| formula | symmetry | system | theory | result | lab value |
|---|---|---|---|---|---|
| zinc blende cadmium telluride | - | at 2 GPa | PBEsol | lattice parameter a 6.400 Å; crystallographic density Dx 6.082 g/cm³; mean nearest-neighbour (NN) spacing 2.771 Å; minimum first-shell coordination distance d_min of Te 2.771 Å; maximum distance from Te to its first-shell neighbors 2.771 Å; ΔV/V0 -4.246 % | CdTe (cubic, F-43m) at ambient pressure: a = 6.481 Å, density = 5.86 g/cm³ |
| cubic potassium magnesium hydride | Pm3̄m | -2.25% uniaxial strain along [111] | PBEsol | lattice parameter a 3.946 Å; crystallographic density Dx 1.795 g/cm³; mean nearest-neighbour (NN) spacing 2.132 Å; minimum first-shell coordination distance d_min of Mg 1.973 Å; maximum distance from Mg to its first-shell neighbors 1.973 Å; avg. transverse strain εT 0.281 % | unstrained KMgH3 (Pm-3m): a = 4.028 Å (293 K, X-ray powder diffraction) |
| Na2HgO2 | I4/mmm | at 7.5 GPa | PBEsol | lattice parameter a 3.228 Å; lattice constant c 13.09 Å; crystallographic density Dx 6.782 g/cm³; mean nearest-neighbour (NN) spacing 2.087 Å; ΔV/V0 -11.59 % | Na2HgO2 (I4/mmm) at ambient pressure: a = 3.413, c = 13.3 Å (diffraction) |
| trigonal Ga₃NP₂ | P3m1 | - | PBEsol | lattice parameter a 3.638 Å; lattice constant c 8.946 Å; crystallographic density Dx 4.617 g/cm³; mean nearest-neighbour (NN) spacing 2.153 Å | - |
| rock salt scandium phosphide | Fm3̄m | at 8 GPa | PBEsol | lattice parameter a 5.133 Å; crystallographic density Dx 3.730 g/cm³; mean nearest-neighbour (NN) spacing 2.566 Å; minimum first-shell coordination distance d_min of P 2.566 Å; maximum distance from P to its first-shell neighbors 2.566 Å; ΔV/V0 -6.540 % | ScP (Fm-3m) at ambient pressure: density = 3.28 g/cm³ (X-ray); ScP (NaCl type, Fm-3m) at ambient pressure: a = 5.313 Å (powder) |
| rutile MgF2 | P42/mnm | at 3 GPa | PBEsol | lattice parameter a 4.579 Å; lattice constant c 3.032 Å; crystallographic density Dx 3.255 g/cm³; mean nearest-neighbour (NN) spacing 1.961 Å; minimum first-shell coordination distance d_min of Mg 1.961 Å; maximum distance from Mg to its first-shell neighbors 1.982 Å | MgF2 (P42/mnm) at ambient pressure: density = 3.18 g/cm³ (Irtran 1); MgF2 (tetragonal, P42/mnm) at ambient pressure: a = 4.621 Å |
| rock-salt CaS | Fm-3m | - | PBEsol | lattice parameter a 5.639 Å; crystallographic density Dx 2.672 g/cm³; mean nearest-neighbour (NN) spacing 2.820 Å; average nearest-neighbor distance around S (CN = 6) 2.820 Å | a = 5.69 Å (powder, X-ray diffraction), density = 2.58 g/cm³ (oldhamite, specific gravity) |
| rutile-type ruthenium dioxide | - | - | PBEsol | lattice parameter a 4.466 Å; lattice constant c 3.092 Å; crystallographic density Dx 7.166 g/cm³; mean nearest-neighbour (NN) spacing 1.933 Å; minimum first-shell coordination distance d_min of Ru 1.933 Å; maximum distance from Ru to its first-shell neighbors 1.972 Å | a = 4.51, c = 3.11 Å (tetragonal), density = 6.97 g/cm³ (tetragonal, relative density) |
| cubic strontium fluoride | Fm3̄m | at 3 GPa | PBEsol | lattice parameter a 5.685 Å; crystallographic density Dx 4.540 g/cm³; mean nearest-neighbour (NN) spacing 2.462 Å; minimum first-shell coordination distance d_min of F 2.462 Å; maximum distance from F to its first-shell neighbors 2.462 Å; ΔV/V0 -3.701 % | SrF2 (Fm-3m) at ambient pressure: a = 5.798 Å (298 K), density = 4.28 g/cm³ (single crystal) |
| trigonal GaBP₂ | P3m1 | - | PBEsol | lattice parameter a 3.487 Å; lattice constant c 5.907 Å; crystallographic density Dx 3.804 g/cm³; mean nearest-neighbour (NN) spacing 2.074 Å; minimum first-shell coordination distance d_min of Ga 2.247 Å; maximum distance from Ga to its first-shell neighbors 2.333 Å | - |
| tetragonal InGaN₂ | P4̄m2 | - | PBEsol | lattice parameter a 3.339 Å; lattice constant c 4.786 Å; crystallographic density Dx 6.616 g/cm³; mean nearest-neighbour (NN) spacing 2.015 Å; minimum first-shell coordination distance d_min of Ga 1.974 Å; maximum distance from Ga to its first-shell neighbors 1.974 Å | - |
| B4 zinc oxide | - | at 5 GPa | PBEsol | lattice parameter a 3.204 Å; lattice constant c 5.169 Å; crystallographic density Dx 5.883 g/cm³; mean nearest-neighbour (NN) spacing 1.952 Å; minimum first-shell coordination distance d_min of O 1.952 Å; maximum distance from O to its first-shell neighbors 1.959 Å | ZnO (wurtzite, P63mc) at ambient pressure: a = 3.25, c = 5.213 Å (298 K); ZnO (zincite, P63mc) at ambient pressure: density = 5.6 g/cm³ (synthetic) |
| rhombohedral perovskite potassium niobate | - | - | PBEsol | lattice parameter a 5.657 Å; lattice constant c 6.946 Å; crystallographic density Dx 4.659 g/cm³; mean nearest-neighbour (NN) spacing 2.072 Å | KNbO3 (perovskite type): density = 4.62 g/cm³ (X-ray cell volume) |
| trigonal CaBe₂P₂ | P3̄m1 | - | PBEsol | lattice parameter a 3.715 Å; lattice constant c 6.547 Å; crystallographic density Dx 2.548 g/cm³; mean nearest-neighbour (NN) spacing 2.349 Å | a = 3.76, c = 6.641 Å (Guinier X-ray powder diffraction) |
| CaC2-type yttrium dicarbide | - | -2% uniaxial strain along [001] | PBEsol | lattice parameter a 3.630 Å; lattice constant c 6.026 Å; crystallographic density Dx 4.723 g/cm³; mean nearest-neighbour (NN) spacing 1.651 Å; minimum first-shell coordination distance d_min of C 1.294 Å; maximum distance from C to its first-shell neighbors 1.294 Å | unstrained YC2 (CaC2 type, I4/mmm): density = 4.528 g/cm³; unstrained YC2 (I4/mmm): a = 3.664, c = 6.169 Å (diffraction) |
| fcc iridium | - | at 4 GPa | PBEsol | lattice parameter a 3.822 Å; crystallographic density Dx 22.88 g/cm³; mean nearest-neighbour (NN) spacing 2.702 Å; minimum first-shell coordination distance d_min of Ir 2.702 Å; maximum distance from Ir to its first-shell neighbors 2.702 Å; ΔV/V0 -0.997 % | Ir (cubic, Fm-3m) at ambient pressure: density = 22.5 g/cm³; Ir (fcc, Fm-3m) at ambient pressure: a = 3.84 Å (298 K) |
| hcp hafnium | - | - | PBEsol | lattice parameter a 3.156 Å; lattice constant c 4.993 Å; crystallographic density Dx 13.76 g/cm³; mean nearest-neighbour (NN) spacing 3.091 Å; minimum first-shell coordination distance d_min of Hf 3.091 Å; maximum distance from Hf to its first-shell neighbors 3.156 Å | a = 3.2 Å (hexagonal), density = 13.31 g/cm³ (α, hexagonal, 293 K) |
| wurtzite ZnS | P63mc | - | PBEsol | lattice parameter a 3.783 Å; lattice constant c 6.211 Å; crystallographic density Dx 4.203 g/cm³; mean nearest-neighbour (NN) spacing 2.320 Å | a = 3.814, c = 6.258 Å (hexagonal), density = 4.09 g/cm³ (wurtzite 2H, X-ray density) |
| tetragonal NaZnAs | P4/nmm | -2.25% biaxial strain in the (001) plane | PBEsol | lattice parameter a 4.031 Å; lattice constant c 7.143 Å; crystallographic density Dx 4.674 g/cm³; mean nearest-neighbour (NN) spacing 2.702 Å; minimum first-shell coordination distance d_min of As 2.550 Å; maximum distance from As to its first-shell neighbors 2.550 Å | unstrained NaZnAs (P4/nmm): a = 4.176 Å |
| zircon-type lutetium orthovanadate | - | at 9 GPa | PBEsol | lattice parameter a 6.879 Å; lattice constant c 6.102 Å; crystallographic density Dx 6.668 g/cm³; mean nearest-neighbour (NN) spacing 1.775 Å; minimum first-shell coordination distance d_min of V 1.694 Å; maximum distance from V to its first-shell neighbors 1.694 Å | LuVO4 (zircon type, I41/amd) at ambient pressure: a = 7.024, c = 6.232 Å; LuVO4 (zircon-type, I41/amd): density = 6.266 g/cm³ (single crystal, 296 K, X-ray density, single-crystal X-ray diffraction) |
| hexagonal lithium phosphide | P6₃/mmc | +1% biaxial strain in the (11-20) plane | PBEsol | lattice parameter a 4.230 Å; lattice constant c 7.584 Å; crystallographic density Dx 1.473 g/cm³; mean nearest-neighbour (NN) spacing 2.473 Å; minimum first-shell coordination distance d_min of P 2.430 Å; maximum distance from P to its first-shell neighbors 2.766 Å | unstrained Li3P (Na3As type, P63/mmc): a = 4.26, c = 7.58 Å, density = 1.43 g/cm³ (298 K) |
| orthorhombic MgZnSSe | Pmm2 | +2.4% biaxial strain in the (010) plane | PBEsol | lattice parameter a 4.050 Å; b 3.923 Å; lattice constant c 5.802 Å; crystallographic density Dx 3.615 g/cm³; mean nearest-neighbour (NN) spacing 2.422 Å; minimum first-shell coordination distance d_min of Se 2.447 Å | - |
| rock salt scandium antimonide | - | - | PBEsol | lattice parameter a 5.810 Å; crystallographic density Dx 5.647 g/cm³; mean nearest-neighbour (NN) spacing 2.905 Å; average nearest-neighbor distance around Sc (CN = 6) 2.905 Å | a = 5.859 Å (NaCl type) |
| 2H-CuInO2 | P63/mmc | - | PBEsol | lattice parameter a 3.310 Å; lattice constant c 11.54 Å; crystallographic density Dx 6.380 g/cm³; mean nearest-neighbour (NN) spacing 1.915 Å; minimum first-shell coordination distance d_min of Cu 1.824 Å; maximum distance from Cu to its first-shell neighbors 1.824 Å | - |